First-principles data

Calculations on TbCo2Ni3 (Cmmm) (-2% biaxial strain in the (100) plane) with DFT-PBEsol yield a density of electronic states g(E) within roughly 0.2 eV on either side of the Fermi level of 1.780 states/eV per atom, a spin polarization ratio near the Fermi energy of -66.66 %, a largest local spin magnetic moment μ<sub>spin</sub> of 5.782 μB, a strain energy of 9.070 meV per atom and an avg. in-plane stress (+ = tension) of -5.905 GPa.
With PW91, we obtain for Mn<sub>2</sub>CoNiSb<sub>2</sub> (R3m, #160) (pressurized to 3 GPa) a density of electronic states g(E) within roughly 0.2 eV on either side of the Fermi level of 0.352 states/eV per atom, a spin polarization ratio near the Fermi energy of 95.34 % and a largest local spin magnetic moment μ<sub>spin</sub> of 3.402 μB.
Calculations on WMoO<sub>6</sub> (P4mm, #99) with vdW-DF-cx yield a mean atomic volume of 14.1 Å3/atom.
Calculations on CaTiO<sub>2</sub>Te (P3m1, #156) (+2.25% shear deformation between [0001] and [1-100]) with BLYP yield a calculated VBM–CBM gap of 0.00 eV.
With PBE+D3(BJ), we obtain for CrO<sub>3</sub> (Ama2, #40) ((010)-plane biaxial strain: +1.6%) a strain energy of 1.023 meV per atom and an avg. in-plane stress (+ = tension) of 0.884 GPa.
With DFT-r2SCAN, we obtain for PdTeSe (P3m1, #156) ((11-20)-plane biaxial strain: +2%) a calculated VBM–CBM gap of 0.00 eV.
With WC, we obtain for Ga<sub>4</sub>HfGeSi<sub>2</sub>O<sub>14</sub> (Cm, #8) (remark: doubtful: it includes the strain energy of another functional's geometry) a ΔH<sub>f</sub> of -2.24 eV per atom.
With MACE-MPA-0 (machine-learned potential), we obtain for CdZnSSe (P3m1, #156) a modulus of rigidity (Hill average) of 17.94 GPa, a VRH Young's modulus of 47.87 GPa, a stiffness matrix element C11 of 70.13 GPa, a stiffness matrix element C12 of 37.30 GPa, a stiffness matrix element C13 of 31.02 GPa and a stiffness matrix element C33 of 96.68 GPa.
Calculations on PtPdSi<sub>2</sub> (Pmc2<sub>1</sub>, #26) (-3% (001) biaxial strain, out-of-plane dimension fixed) with SevenNet-0 (machine-learned potential) yield a strain energy of 30.94 meV per atom and an avg. in-plane stress (+ = tension) of -11.63 GPa.
With PET-OMAD-S (machine-learned potential), we obtain for Cd<sub>5</sub>Pb<sub>3</sub>Te<sub>8</sub> (Cm, #8) a modulus of rigidity (Hill average) of 5.72 GPa, a VRH Young's modulus of 15.83 GPa, a Poisson's ratio (Voigt–Reuss–Hill average) of 0.385, a longitudinal sound speed in the polycrystalline material of 2.155 km/s, an isotropic aggregate V<sub>S</sub> of 0.932 km/s and a Debye temperature derived from elastic moduli of 96.04 K.
Calculations on Sr<sub>2</sub>TiNbO<sub>6</sub> (P4/mmm, #123) with revTPSS yield a density of electronic states g(E) within roughly 0.2 eV on either side of the Fermi level of 0.190 states/eV per atom.
With DFT-PBE, we obtain for Fe<sub>2</sub>CoPt<sub>5</sub>Ni<sub>2</sub> (P4mm, #99) ((100)-plane biaxial strain: -1%) a density of electronic states g(E) within roughly 0.2 eV on either side of the Fermi level of 1.081 states/eV per atom, a spin polarization ratio near the Fermi energy of -45.95 %, a largest local spin magnetic moment μ<sub>spin</sub> of 2.938 μB, a strain energy of 3.535 meV per atom and an avg. in-plane stress (+ = tension) of -4.131 GPa.
Calculations on WMoS<sub>4</sub> (P-6m2, #187) (+1.2% [11-20] uniaxial strain) with PET-OMAD-S+D3(BJ) (machine-learned potential) yield a strain energy of 1.595 meV per atom and a uniaxial stress (+ tensile, − compressive) of 2.646 GPa.
With DFT-PBE, we obtain for SrSnO<sub>3</sub> (P4/mbm, #127) ((001)-plane biaxial strain: -0.8%) an a-axis length of 5.699 Å, a c of 4.204 Å, a crystal density of 6.186 g cm⁻³, a ⟨d<sub>NN</sub>⟩ of 2.183 Å, a minimum first-shell distance around Sr of 2.617 Å and a maximum first-shell Sr–neighbour separation r<sub>max</sub> of 2.849 Å. When unstrained SrSnO3 (orthorhombic, Pnma) is measured, the density is 6.56 g/cm³ (powder, X-ray density).
Calculations on PbTi2SnS6 (P4/mmm) with DFT-PBE yield a ΔH<sub>f</sub> of -0.76 eV per atom.
With DFT-PBEsol, we obtain for Sc2Ga2As3N (I4/mmm) a lowest Γ-point phonon frequency excluding acoustic modes (imaginary reported as negative) of -172.3 cm-1.
Calculations on RbMoRuAs<sub>2</sub> (I-4m2, #119) (+1.6% [110] uniaxial strain) with DFT-PBE yield an a-axis length of 3.908 Å, a c of 15.44 Å, a crystal density of 6.090 g cm⁻³, a ⟨d<sub>NN</sub>⟩ of 2.739 Å, a minimum first-shell distance around Rb of 3.528 Å and a maximum first-shell Rb–neighbour separation r<sub>max</sub> of 4.327 Å.
Calculations on MnCoNiAl (P4mm, #99) with DFT-PBEsol yield a density of electronic states g(E) within roughly 0.2 eV on either side of the Fermi level of 0.488 states/eV per atom, an average Fermi velocity of 3.661 10⁵ m/s, a spin polarization ratio near the Fermi energy of 32.17 % and a largest local spin magnetic moment μ<sub>spin</sub> of 3.131 μB.
With DFT-PBE, we obtain for Hf2Zr2NbN5 (I4/mmm) (at 2.5 GPa) a (V − V<sub>0</sub>)/V<sub>0</sub> of -0.923 %.
Calculations on Sn<sub>2</sub>Ge<sub>3</sub>Si<sub>3</sub> (P3m1, #156) with optB86b-vdW (remark: doubtful: it includes the strain energy of another functional's geometry) yield a ΔH<sub>f</sub> of 0.11 eV per atom.
Calculations on Sr<sub>2</sub>PdO<sub>3</sub> (Immm, #71) (+1% [001] uniaxial strain) with WC yield a mean atomic volume of 14.9 Å3/atom. Measurements on unstrained Sr2PdO3 (Immm) find a volume of 15.05 Å³/atom (diffraction).
With DFT-r2SCAN, we obtain for RbAsF<sub>6</sub> (R-3, #148) (remark: doubtful: two programs disagree under PBEsol) an a-axis length of 7.462 Å. Measurements on it find a = 7.497 Å (single crystal, single-crystal X-ray diffraction).
Calculations on InGaP<sub>2</sub> (Cm, #8) with PBE+D3 yield a mean atomic volume of 23.5 Å3/atom.
With SevenNet-l3i5 (machine-learned potential), we obtain for Pb2ZrTiO6 (Pmm2) a lowest Γ-point phonon frequency excluding acoustic modes (imaginary reported as negative) of -26.25 cm-1.